DFT results

Q: What does r²SCAN give for FeCo₂Pt₅Ni₂ (P2/m) (remark: without LO-TO splitting)?
A: The highest phonon wavenumber at q = 0 (without LO–TO splitting) is 249 cm⁻¹.

Task: estimate the HISS result for C₁₀H₁₆N₂O₂ (P1̄).
Answer: computed bandgap energy 4.6 eV

Q: What does GGA-PBEsol give for Cu₈FeCo (Cmmm)?
A: The average volume per atom is 11 Å³ per atom.

Task: estimate the r²SCAN result for MnCuNi₂Al₄ (P4/mmm).
Answer: total magnetic moment per atom 0.4 μB/atom

Q: What does GGA-PBEsol give for In3AlSbP2As (Ima2) (remark: doubtful: the gap is so narrow that the bands may be crossed or inverted)?
A: The computed minimum direct band gap is 0.041 eV.

Q: What does r²SCAN give for CoNi₂In₄ (R3̄m)?
A: The calculated density is 8.018 g/cm³, the mean NN distance is 2.534 Å, the cell parameter a is 4.282 Å, the unit cell dimension c is 24.87 Å and the average distance from the In site to its first coordination shell is 2.785 Å.

Q: What does RS-DDH give for GaVO4 (P2/c)?
A: The absorption edge at α = 10 μm⁻¹ is 3.179 eV, the reflectivity at 589 nm is 21.87 %, the refractive index at a wavelength of 589 nm is 2.757, the extinction coefficient at 589 nm is 0.000, the refractive index at a wavelength of 193 nm is 2.088 and the extinction coefficient at 193 nm is 1.298.

Task: estimate the optB86b-vdW result for GeC (P4̄m2) (fixed SiC cell).
Answer: density of states N(E) averaged over approximately EF ± 0.2 eV 0.299 states/eV per atom

Task: estimate the HSE result for BaSbO3 (C2/m) (+2.25% uniaxial strain along [001], other dimensions held).
Answer: mean NN distance 2.201 Å, minimum distance from Sb to its nearest neighbors 2.011 Å and distance from antimony to the furthest atom in its first coordination sphere 2.276 Å

Q: What does MACE-MPA-0 (machine-learned potential) give for UFe₂P₂ (P4/nmm)?
A: The lowest Γ-point phonon frequency excluding acoustic modes (imaginary reported as negative) is 62.00 cm⁻¹.

Task: estimate the r²SCAN result for BaYBS₄ (C2/m) (fixed BaBiBS₄ cell).
Answer: directionally averaged hole effective mass (harmonic mean) 0.952 mₑ

Q: What does r²SCAN give for Rh₄Zn₃P (I4/mmm)?
A: The computed bandgap energy is 0.0 eV.

Q: What does SOGGA give for SrPdAs (P-6m2) (remark: doubtful: the average over energy may be far from the value at the Fermi level itself, and can even change the other way)?
A: The density of states N(E) averaged over approximately EF ± 0.2 eV is 0.499 states/eV per atom.

Task: estimate the r²SCAN result for PdPtNi₄B₂ (Amm2) ((001) plane strained biaxially by +0.8%).
Answer: density of states N(E) averaged over approximately EF ± 0.2 eV 0.629 states/eV per atom, elastic strain energy 1.176 meV atom⁻¹ and mean in-plane normal stress in the tension-positive convention 2.255 GPa

Q: What does r2SCAN+rVV10 give for V₃Cr₂Al (P4/mmm)?
A: The ΔHf is -0.1 eV atom⁻¹.

Q: What does HSE give for CrPt₉Ag₂ (P4/mmm) (ISPIN = 1)?
A: The density of states N(E) averaged over approximately EF ± 0.4 eV is 0.765 states/eV per atom.

Q: What does MACE-MPA-0 (machine-learned potential) give for cubic Laves phase CaPd₂ (remark: without LO-TO splitting)?
A: The highest phonon wavenumber at q = 0 (without LO–TO splitting) is 220 cm⁻¹.

Q: What does HSE06+D3(BJ) give for C₂H₂N₆O₄ (P2₁/c) (under 2 GPa pressure)?
A: The computed minimum direct band gap is 4.822 eV.

Q: What does HSE give for CaLaCo₄Ge₄ (P4/mmm)?
A: The average volume per atom is 16 Å³ per atom.

Q: What does PET-OMat-S (machine-learned potential) give for DyAuPd₄ (F4̄3m)?
A: The modulus of rigidity (Hill average) is 49.03 GPa, the VRH-averaged elastic modulus E is 131.0 GPa, the elastic modulus C11 is 184.8 GPa, the elastic modulus C12 is 107.2 GPa, the elastic modulus C44 is 57.33 GPa and the Voigt-Reuss-Hill Poisson ratio ν_VRH is 0.336.

Task: estimate the LDA result for Fe₃Ge (Pm3̄m) (magnetic configuration: parallel).
Answer: total magnetic moment per atom 1.5 μB/atom
In the lab, Fe3Ge (Pm-3m) shows a net moment of 1.65 μB/atom (by magnetisation measurements).

Q: What does LDA give for ZnPd₂In (Fm3̄m)?
A: The computed bandgap energy is 0.0 eV.

Q: What does GGA-PBEsol give for Ni2Pt (P-3m1)?
A: The average volume per atom is 12 Å³ per atom.

Q: What does PET-MAD-S 1.6+D3(BJ) (machine-learned potential) give for RbTlSc₂S₄ (P6̄m2)?
A: The elastic modulus C44 is 28.60 GPa, the Voigt-Reuss-Hill Poisson ratio ν_VRH is 0.247, the speed of sound (longitudinal, polycrystalline) is 4.582 km s⁻¹, the speed of sound (shear waves, polycrystal) is 2.658 km s⁻¹ and the Debye temperature from elastic constants is 307.0 K.

Task: estimate the r²SCAN result for ZrFeGa₅ (P4/mmm).
Answer: reflectivity at 589 nm 45.89 %, refractive index at a wavelength of 589 nm 3.901, extinction coefficient at 589 nm 2.195, refractive index at a wavelength of 193 nm 1.516 and extinction coefficient at 193 nm 2.908

Task: estimate the GGA-PBEsol result for BaIrIn2 (Cmcm).
Answer: average volume per atom 25 Å³ per atom
As measured, it has a volume of 25.71 Å³/atom (diffraction).

Task: estimate the HSE result for Hf₅FeAg₄ (P4/mmm) (remark: doubtful: the cell isn't fully relaxed).
Answer: ΔHf 0.1 eV atom⁻¹

Task: estimate the EAM (force field) result for Ni₃CuAl₆ (P3m1).
Answer: B0 86 GPa

Task: estimate the PET-OMAD-S (machine-learned potential) result for NaAuI6 (P-1) (remark: without LO-TO splitting).
Answer: highest phonon wavenumber at q = 0 (without LO–TO splitting) 183 cm⁻¹

Task: estimate the r²SCAN result for CaSeO₄ (I4₁/a).
Answer: calculated density 4.068 g/cm³, mean NN distance 1.788 Å, cell parameter a 5.069 Å, unit cell dimension c 11.63 Å and mean distance d_avg of the 4 nearest atoms from the Se site 1.656 Å
Experiment gives it a density of 3.93 g/cm³ (tetragonal) and a = 5.054, c = 11.678 Å (single crystal, single-crystal X-ray diffraction).

Task: estimate the GLLB-SC result for BaCaHgP₂ (Cmc2₁).
Answer: directionally averaged hole effective mass (harmonic mean) 0.297 mₑ

Task: estimate the HSE result for Ba₂AlGeP (P2₁/m) (fixed Ba₂AlSnP cell).
Answer: computed bandgap energy 0.8 eV